Calculated properties

Compound	Space group	Case	Theory	Result	experimental value
rutile-type VF₂	-	+1% equibiaxial strain in (001)	LDA	volume 11.7 Å³/atom	unstrained VF2 (P42/mnm): volume 12.44 Å³/atom (diffraction)
diamond cubic Si	Fd-3m	-	rev-vdW-DF2	bulk modulus 89 GPa	bulk modulus 100 GPa (single crystal, 298 K, from single-crystal elastic constants)